Simulation summary

Task: estimate the PBEsol result for the (100) surface of Ti4NbN4 in I4/m (6.7 Å film).
Answer: average DOS within approximately ±0.2 eV of the Fermi level 0.684 states/eV per atom

Q: What does optPBE-vdW give for a Si dopant on a Ti site (SiTi) in antiperovskite InTi3N (1 out of 24) (remark: doubtful: it includes the strain energy of another functional's geometry)?
A: The energy of substitution is 2.76 eV.

Task: estimate the PBEsol result for Co2FeMn in P4/mmm.
Answer: formation energy per atom -0.01 eV/atom

Task: estimate the HISS+SOC result for the (110) face of GaAuZr in F-43m (17.6 Å thick).
Answer: calculated energy band gap 0.00 eV

Task: estimate the revTPSS result for Au4In5Sn3 in I-42m.
Answer: average DOS within approximately ±0.4 eV of the Fermi level 0.357 states/eV per atom

Task: estimate the M06-HF result for AlGa4In2ScAs8 in Pm.
Answer: calculated energy band gap 5.49 eV

Q: What does revTPSS give for Ru2Si in Pnma?
A: The average DOS within approximately ±0.4 eV of the Fermi level is 0.785 states/eV per atom.

Q: What does PBE0 give for CsKI2O6 in Pm?
A: The calculated energy band gap is 4.65 eV.

Q: What does optB88-vdW give for Mg substituting for Sn (next to 10 Nb and 2 Ta) in Ta2Nb10Sn3As in Pmmm (1 in 6)?
A: The average DOS within approximately ±0.4 eV of the Fermi level is 1.058 states/eV per atom.

Task: estimate the r2SCAN result for a Te dopant on a S site (TeS) (site 2 of 3) in a sheet of Pt2HfS3Se3 (1 out of 9).
Answer: valence band maximum below the vacuum level 5.66 eV

Q: What does MS-B86bl give for a neutral La monovacancy (VLa) in HfLaP2 in R-3m (28-atom supercell)?
A: The average DOS within approximately ±0.4 eV of the Fermi level is 0.293 states/eV per atom.

Task: estimate the HSE06 result for Ti2ZrMoSeS7 in Cm.
Answer: average DOS within approximately ±0.4 eV of the Fermi level 0.158 states/eV per atom, spin polarisation near the Fermi level 84.99 % and maximum local spin moment 1.464 μB

Task: estimate the HSE06 result for Ru3Sc3Ge2Si in P-62m.
Answer: average DOS within approximately ±0.2 eV of the Fermi level 0.129 states/eV per atom

Q: What does LDA give for a neutral Ge monovacancy (VGe) (site 3 of 4) in Ge3Si2 in I-4m2 (Ge-rich limit, 30-atom supercell) (remark: doubtful: it includes the strain energy of another functional's geometry)?
A: The formation energy E_f is 2.92 eV.

Q: What does HSE12s give for the (001) face of ZnIr6Ti5 in Immm (6.2 Å thick)?
A: The calculated energy band gap is 0.00 eV.

Task: estimate the r2SCAN result for the (11-20) face of VNb2TaN4 in P3m1 (7.2 Å thick) (remark: doubtful).
Answer: total magnetic moment per atom 0.04 μ_B/atom

Q: What does PBEsol give for RuBaAs in P4/nmm?
A: The stiffness matrix element C33 is 25.68 GPa, the stiffness matrix element C44 is 6.92 GPa and the VRH Poisson's ratio is 0.233.

Q: What does r2SCAN give for the (001) face of Mo8WTa3 in Immm (9.5 Å thick)?
A: The average DOS within approximately ±0.2 eV of the Fermi level is 0.818 states/eV per atom.

Task: estimate the BEEF-vdW result for a neutral Sc monovacancy (VSc) in Rh9TaSc2 in P4/mmm (48-atom supercell).
Answer: average DOS within approximately ±0.4 eV of the Fermi level 0.929 states/eV per atom

Q: What does optB88-vdW give for Pt2W2NbSi6 in Cm (remark: doubtful: it includes the strain energy of another functional's geometry)?
A: The formation energy per atom is -0.17 eV/atom.

Q: What does PBEsol give for the (110) face of Cd2OSe in I-42d (5.9 Å thick)?
A: The γ_surf is 0.50 J m⁻².

Task: estimate the SevenNet-l3i5 (machine-learned potential) result for HfO2 in P42/nmc.
Answer: volume 11.3 Å^3/atom
In the lab, HfO2 (P21/c) shows a volume of 11.53 Å³/atom (diffraction).

Q: What does rev-vdW-DF2 give for the (010) face of PtBa6S5 in C2/m (6.7 Å thick)?
A: The calculated smallest direct gap is 0.644 eV.

Task: estimate the HSE06 result for a neutral Si monovacancy (VSi) in XA-type CoFe2Si (32-atom cell, μi = μi(pure element)) (remark: doubtful: it includes the strain energy of another functional's geometry).
Answer: formation energy E_f 1.84 eV